First-principles data

Formula & Space group & System & Functional & Remark & Total magnetic moment per atom [μ_B/atom] & experiment \\
\hline
hexagonal cesium cobalt trichloride & P6_3/mmc & +1.5% isotropic strain within the (0001) plane & r2SCAN meta-GGA & - & 0.60 & - \\
orthorhombic Fe7 Ni1 & Pmmm & -2.25% isotropic strain within the (001) plane & DFT (PBEsol) & - & 2.07 & - \\
tetragonal Co3 Ge1 Te4 & I-42m & magnetic ordering: ferromagnetic & r2SCAN meta-GGA & - & 0.88 & - \\
trigonal Mo1 Re1 S6 Ti1 & P3m1 & at 1 GPa & HSE06 hybrid DFT & - & 0.07 & - \\
HfMnPtRh & F-43m & - & DFT-LDA & - & 1.09 & - \\
Mn2Ga2S5 & P-3m1 & spins alternating (11-20) planes & rev-vdW-DF2 & - & 0.00 & - \\
CsCrS2O8 & P-3 & - & HSE06 hybrid DFT & - & 0.25 & saturation moment per atom 0.25 μB (powder, 1.8 K, magnetisation against field) \\
coffinite (uranium(IV) silicate) & - & - & PBEsol+SOC & - & 0.28 & - \\
Mn3Fe2Co2 & Fmmm & +2.4% uniaxial strain along [001] & DFT (PBEsol) & - & 1.51 & - \\
monoclinic Cu1 Pd1 S6 Sn2 & Cm & - & r2SCAN+rVV10 & - & 0.10 & - \\
trigonal Mo1 Nb1 O6 Ti1 & P-31c & - & r2SCAN meta-GGA & not the ground state & 0.33 & - \\
trigonal Cr1 Se2 Te4 W2 & P3m1 & magnetic ordering: ferromagnetic & HSE06 hybrid DFT & - & 0.23 & - \\